Crystal & Space group & Case & expt. & Theory & Result \\
\hline
V2GaN & P63/mmc & no spin & - & r²SCAN & modulus of rigidity (G) 107 GPa; Young's modulus 269 GPa \\
Ga1 Na1 Se4 Zn2 & R-3m & - & - & r²SCAN+rVV10 & mass per unit volume 5.11 g/cc; energy relative to competing phases 76 meV/atom; cohesive energy 3.13 eV atom⁻¹ \\
As2 Ba1 Ge2 & P4$_2$mc & - & - & r²SCAN+rVV10 & B$_0$ 52 GPa \\
Co1 Ga4 In1 Zr1 & P4/mmm & - & - & r²SCAN & formation enthalpy -0.34 eV atom⁻¹ \\
B4 Sc1 Ta1 & Pmmm & - & - & r²SCAN & B$_0$ 259 GPa \\
LuOF & R-3m & - & - & the RPA on the volume (on PBE's orbitals) & RPA equilibrium volume 12.73 Å³ per atom \\
Cu1 Lu1 Se2 & P2$_1$/c & - & - & r²SCAN+rVV10 & magnetic moment 0.00 Bohr magnetons per atom \\
MgTe & Pm-3n & - & MgTe (P63mc): volume = 33.00 Å³/atom (diffraction) & HSEsol & mean atomic volume 41.1 Å³ per atom \\
Al2 S4 Zn1 & I4$_1$/a & - & - & r²SCAN & magnetic moment 0.00 Bohr magnetons per atom \\
V2PtN & P63/mmc & - & - & r²SCAN & mass per unit volume 11.14 g/cc; cohesive energy 5.90 eV atom⁻¹; N(E$_F$) 0.64 per eV per atom \\
KCrF4 & P4/mmm & - & - & r²SCAN+U & computed E$_g$ (direct) 3.22 eV \\
Cu2CdI4 & I-42m & - & - & r²SCAN+rVV10 & mean atomic volume 32.0 Å³ per atom \\
Ba1 Mn2 Si2 & I4/mmm & - & - & r²SCAN & formation enthalpy -0.39 eV atom⁻¹ \\
Ga3 Ge1 Zr5 & P6$_3$/mcm & - & - & GGA-PBEsol & mass per unit volume 7.20 g/cc; N(E$_F$) 0.94 per eV per atom \\
Al1 B2 Cr3 & Pmmn & - & - & r²SCAN & B$_0$ 184 GPa \\
CsTa3O6(SeO3)2 & P-3m1 & - & - & PET-MAD corrected by r²SCAN, by classical dynamics at 300 K & linear CTE at 300 K (MD, DFT-corrected potential) 13.2 ppm/K \\
Eu1 O8 P2 Si1 & C2/m & - & - & HSE & computed E$_g$ (direct) 3.90 eV; mass per unit volume 4.32 g/cc \\
Hf2 Os1 Te2 & R-3m & - & - & r²SCAN & magnetic moment 0.00 Bohr magnetons per atom \\
As2 Ge1 & Pbam & - & - & r²SCAN+rVV10 & formation enthalpy -0.06 eV atom⁻¹ \\
Ba2 Bi1 Lu1 O6 & R-3 & pH: 7 & - & a Pourbaix diagram (r²SCAN, with tabulated energies of ions and oxides) & thermodynamic driving force for aqueous decomposition at pH 7 and a potential of 1.23 V 0.26 eV atom⁻¹; fraction of atoms, not counting oxygen and hydrogen, that pass into solution or the gas phase at pH 7 and a potential of 1.23 V 75 %; V(O-containing solid products)/V(parent) at pH 7, E = 1.23 V 0.3 \\
Al1 Cl6 In1 Sn1 & Pna2$_1$ & - & - & DD-RSH-CAM with spin-orbit coupling & computed energy gap 5.32 eV \\
Ba3 I4 Pt1 & P6$_3$/m & - & - & HSE & computed energy gap 0.88 eV \\
Cl2 Mg1 O8 & I-4m2 & - & - & r²SCAN & computed energy gap 6.07 eV \\
B2 Li2 Mn3 O7 & Cc & double counting: following, kelvin: 600 & - & PBEsol+DMFT at 600 K & magnetic-ion share of the DMFT DOS at the gap edge where that share is smaller (0 if gapless or if a wide band sets the gap) 25 % \\